{"formula": "rhombohedral Mn3Ga4", "sg": "R-3m", "xc": "HSE", "density of states N(E) averaged over approximately EF ± 0.4 eV [states/eV per atom]": 0.410, "spin polarization ratio near the Fermi energy [%]": -36.07, "maximum site-projected spin moment [Bohr magnetons]": 3.668}
{"formula": "MgYAuCu", "case": "(110)-oriented film, thickness of about 7 Å, with substitution of the outermost Au by Li", "xc": "HISS+SOC", "remark": "doubtful", "density of states N(E) averaged over approximately EF ± 0.2 eV [states/eV per atom]": 0.524}
{"formula": "RhPt", "sg": "R-3m", "case": "(10-11) surface, 9.4 Å film", "xc": "r²SCAN", "E_surf [J/m²]": 2.17}
{"formula": "monoclinic Sn3GeSSe7", "sg": "Cm", "case": "2D sheet, 1 ML", "xc": "HISS", "remark": "doubtful", "effective mass of electrons [m_0]": 0.32}
{"formula": "monoclinic Be2Ge2P3Sb", "sg": "C2", "xc": "r²SCAN", "a-axis lattice constant [Å]": 11.97, "lattice parameter b [Å]": 5.357, "lattice parameter c [Å]": 5.362, "density ρ [g/cm3]": 4.079, "nearest-neighbor distance averaged over all atoms [Å]": 2.247, "conventional unit cell angle β [°]": 116.5}
{"formula": "rhombohedral In4AlN2As3 (11-20) surface", "sg": "R3m", "case": "3.9 Å thick film", "xc": "r²SCAN", "nearest-neighbor distance averaged over all atoms [Å]": 2.186, "z_max − z_min of the slab's atomic positions [Å]": 3.099, "min. internuclear distance [Å]": 1.777}
{"formula": "tetragonal La2PtZn3Ga4", "sg": "P-4m2", "case": "neutral zinc self-interstitial (Zn_{i}), 30-atom supercell, referenced to the pure elements", "xc": "HSE", "remark": "doubtful: it includes the strain energy of another functional's geometry", "E_form [eV]": 1.73}
{"formula": "rhombohedral NaF3 (11-20) surface", "sg": "R-3m", "case": "5.6 Å thick film", "xc": "vdW-DF2", "calculated Eg [eV]": 1.46}
{"formula": "δ′-Ti2N", "sg": "I41/amd", "expt.": "volume 12.58 Å³/atom (diffraction)", "xc": "GGA-PBEsol", "atomic volume [Å3/atom]": 12.3}
{"formula": "Mg2Cd2S3Te", "sg": "R3m", "xc": "HSE", "calculated largest spacing between adjacent energy levels near the Fermi level [eV]": 1.401, "calculated HOMO-LUMO energy gap ΔEHL [eV]": 1.401}
{"formula": "tetragonal CoPtCu2 (110) surface", "sg": "P4mm", "case": "5.6 Å thick film", "xc": "r²SCAN", "E_surf [J/m²]": 1.96}
{"formula": "PdNi2InSb", "sg": "P3m1", "case": "neutral In-on-Pd antisite, 30-atom cell, from the pure elements", "xc": "r²SCAN", "remark": "doubtful", "E_form [eV]": 0.48}
{"formula": "trigonal KNaTeBr6", "sg": "P312", "case": "neutral argon in an interstitial position (Ar_{i}), cell size N_atoms = 27", "xc": "HSE", "calculated largest spacing between adjacent energy levels near the Fermi level [eV]": 3.149, "calculated HOMO-LUMO energy gap ΔEHL [eV]": 3.149}
{"formula": "orthorhombic NaAcPb2Se2S2", "sg": "Imm2", "xc": "HSE", "heat of formation [eV/atom]": -1.26}
{"formula": "tetragonal SrLaRh2N2", "sg": "P-4m2", "xc": "r²SCAN", "a-axis lattice constant [Å]": 3.796, "lattice parameter c [Å]": 7.612}
{"formula": "tetragonal GaBP2", "sg": "P-4m2", "case": "substitutional silicon on the boron site (SiB), Si doping level: 12.5%", "xc": "HSE", "calculated largest spacing between adjacent energy levels near the Fermi level [eV]": 1.299, "calculated HOMO-LUMO energy gap ΔEHL [eV]": 0.000}